WPt₃ (space group P6₃/mmc) was studied in r²SCAN, where its cell volume per atom equals 15.3 Å^3/atom. Cs₃AuI₂ (space group I4/mmm) was studied in mBEEF, where its cell volume per atom equals 58.4 Å^3/atom. Experimentally, YAl2Ge2 (P-3m1) has a volume of 20.52 Å³/atom (diffraction). Within MACE-MPA-0 (machine-learned potential), YAl₂Ge₂ (space group P-3m1) is found to have a cell volume per atom of 21.1 Å^3/atom. In the lab, K4BeP2 (R-3m) shows a volume of 32.36 Å³/atom (diffraction). K₄BeP₂ (space group R-3m) was studied in r2SCAN+D3(BJ)-ATM, where its cell volume per atom equals 31.5 Å^3/atom.